Simulation summary

Calculations on tetragonal La-Er-In compound LaEr2In (space group P4/mmm) with GGA-PBEsol yield a net magnetic moment μ of 1.24 μ_B/atom.
With PET-OMat-S (machine-learned potential), we obtain for rhombohedral perovskite praseodymium orthoaluminate an atomic volume of 11.0 Å3/atom. As measured, PrAlO3 (R-3c) has a volume of 10.78 Å³/atom (diffraction).